cubic HfO2 in Fm-3m by LDA => heat of formation -3.85 eV atom⁻¹ [measured: HfO2 (P21/c): formation enthalpy -3.955 eV/atom (298 K, Barin thermochemical tables)]